## Cd3GeS3Te (No. 38)
DD-r²SCANH results
calculated band gap: 1.65 eV

## Li5BiO5 (No. 12)
DD-r²SCANH results
calculated band gap: 4.04 eV

## BaFe4O7 (P63/m), +0.75% uniaxial strain along [1-100]
DFT-r2SCAN results
remark: not the ground state
calculated band gap: 0.52 eV

## SnGe3O8 (C2/m), -2% uniaxial strain along [100]
GW (G0W0@PBE) results
calculated band gap: 3.27 eV

## C2H4Sb4 (No. 9), at 4.5 GPa
HSE06+D3(BJ) results
calculated band gap: 0.00 eV

## Nb5Se2 (I4/mmm)
optPBE-vdW results
calculated band gap: 0.00 eV

## InSnSb (F-43m)
vdW-DF-cx results
calculated band gap: 0.00 eV

## Ca2ZrO2Se2 (No. 139)
DD-RSH-CAM+SOC results
calculated band gap: 3.30 eV

## Pb5Ge4Si7 (Pm), +3.6% shear strain between [010] and [001]
DFT-HSE06 results
calculated band gap: 0.00 eV

## Ba6Ni5S15 (No. 155)
SCAN+rVV10 results
remark: doubtful: a missing or small moment may come from starting with too little spin, or none
calculated band gap: 0.00 eV

## In2GaBNP3 (No. 1), -2% biaxial strain in the (010) plane
DFT-HSE06 results
calculated band gap: 0.72 eV

## AgCuHgSnSe4 (No. 39)
DFT (LDA) results
calculated band gap: 0.00 eV

## Pb4Sn2S3Se3 (No. 8), -0.5% biaxial strain in the (100) plane
DFT-HSE06 results
calculated band gap: 0.58 eV

## Mn4PAs3 (No. 6), +3.6% uniaxial strain along [001]
DFT-HSE06 results
calculated band gap: 0.00 eV

## Cs2Mg2Zn6As3P3 (No. 42), Fmm2 order with 57% unlike pairs
DFT-HSE06 results
calculated band gap: 1.07 eV

## Ba2BiTaO6 (No. 12), -1.5% biaxial strain in the (010) plane
CAM-B3LYP results
calculated band gap: 6.47 eV
experiment: Ba2BiTaO6 (R-3): band gap 3.2 eV (film, 40 nm, optical absorption)

## Hf3V2C2N3 (No. 160)
DFT-r2SCAN results
calculated band gap: 0.00 eV

## Ti2Pd2GaSb (Ama2), at 2.5 GPa
r²SCAN0 results
calculated band gap: 1.63 eV

## Li2BiSbS2Cl4 (No. 38)
DD-r²SCANH results
calculated band gap: 3.24 eV

## SiH4 (C2/c), at 2 GPa
DFT (LDA) results
calculated band gap: 4.59 eV

## CH4 (No. 217), at 1.5 GPa
vdW-DF results
calculated band gap: 8.08 eV

## Ta3Pd (No. 65), at 12 GPa
DFT-HSE06 results
calculated band gap: 0.00 eV

## Be3Zn3SeTe5 (No. 156)
HSEsol results
calculated band gap: 1.85 eV

## PbSrTi2O6 (No. 121), at 4 GPa
rMS-RPBEl results
calculated band gap: 2.14 eV
experiment: Pb0.5Sr0.5TiO3 (alloy): optical gap 3.55 eV (film)

## GeC (P63/mmc), -3.6% uniaxial strain along [0001]
HSEsol results
calculated band gap: 0.69 eV

## V3Ag (No. 221), at 5 GPa
DFT-PBEsol results
calculated band gap: 0.00 eV

## BaFeSeO6 (No. 5), spins parallel
GW (G0W0@r²SCAN) results
remark: doubtful
calculated band gap: 1.94 eV

## BaAg2Ga3 (No. 191)
DFT-PBEsol results
calculated band gap: 0.00 eV

## RuFeP2 (No. 11), +1% biaxial strain in the (001) plane, other dimensions held
DFT-PBEsol results
calculated band gap: 0.00 eV

## PbAg2SnS4 (No. 23)
DFT-HSE06 results
calculated band gap: 1.60 eV

## Ag4In4S6TeSe (No. 1)
SCAN0 results
calculated band gap: 2.16 eV

## Mn4NiC2As (No. 187), -0.8% biaxial strain in the (11-20) plane
DFT-HSE06 results
calculated band gap: 0.00 eV